Simulation summary

Formula  Symmetry  System  Functional  ΔEf [eV atom⁻¹]  experiment
Li₃AuNb₈O₂₂  P1  -  r²SCANh  -2.67  -
Zr₃C₂  R3̄m  -  GGA-PBEsol  -0.79  -
Fe₃GaSi₂  P6/mmm  -  r²SCAN  -0.21  -
ZrTi5N4  C2/m  -  r²SCAN  -1.59  -
LiLa₄AlO₈  Cmmm  -  r²SCAN  -3.47  -
Nb₃Se₄  P6₃/m  -  r²SCAN  -1.03  -
weberite-type Tb₃NbO₇  -  -  r²SCAN  -3.65  -
sulvanite-type Cu₃VSe₄  -  -  GGA-PBEsol  -0.46  -
tiemannite (HgSe)  -  -  r²SCAN+rVV10  -0.23  formation enthalpy = -59.413 kJ/mol, or -0.30789 eV/atom (sphalerite, 298 K)
Mg₁₆Hf₇NbO₃₂  C2/m  -  r²SCAN  -3.18  -
Ba16Mn7SnO32  C2/m  -  r²SCAN+U  -2.63  -
Ta₅Ga₃  I4/mcm  -  r²SCAN  -0.33  formation enthalpy = -226.4 kJ/mol, or -0.2933 eV/atom (powder, direct synthesis calorimetry at 1373 K)
FeMo₇S₁₆  P6̄m2  -  r²SCAN+rVV10  -0.86  -
TlTa₆₃N₆₄  Fm3̄m  no spin  r²SCAN  -0.95  -
Hf3BN2  Immm  -  LDA  -1.66  -
TiNi₂B₄  Immm  -  r²SCAN  -0.58  -